| formula | symmetry | functional | volume [Å³ per atom] | observed |
|---|---|---|---|---|
| orthorhombic LiC | Immm | DFT (PBE) | 11.8 | volume = 11.99 Å³/atom (diffraction) |
| hexagonal KSrGa₂Sn₂ | P6₃/mmc | r2SCAN meta-GGA | 30.6 | - |
| YbZrOs4 | P-3m1 | r2SCAN meta-GGA | 17.1 | - |
| IrMoO4 | P21 | r2SCAN meta-GGA | 10.9 | - |
| cubic U₄Zn₇Ge₆ | Im3̄m | DFT (PBE) | 18.6 | - |
| cubic MgVCo₂ | Fm3̄m | r2SCAN meta-GGA | 12.5 | - |
| tetragonal TlPbF₃ | P4/nmm | r²SCAN+rVV10 | 17.5 | - |
| orthorhombic Rh₆Ga₃Si | Pmn2₁ | r2SCAN meta-GGA | 13.5 | - |
| orthorhombic CoO₂ (cobalt(IV) oxide) | Ima2 | r²SCAN+U | 19.6 | CoO2 (Cm): volume = 10.12 Å³/atom (diffraction) |
| orthorhombic MgAl₂SiN₄ | Pmn2₁ | r2SCAN meta-GGA | 10.5 | - |
| monoclinic NaRuWO₆ | P2₁/m | r²SCAN+rVV10 | 11.7 | - |
| monoclinic GePN₃ | P2₁ | r²SCAN+rVV10 | 11.8 | - |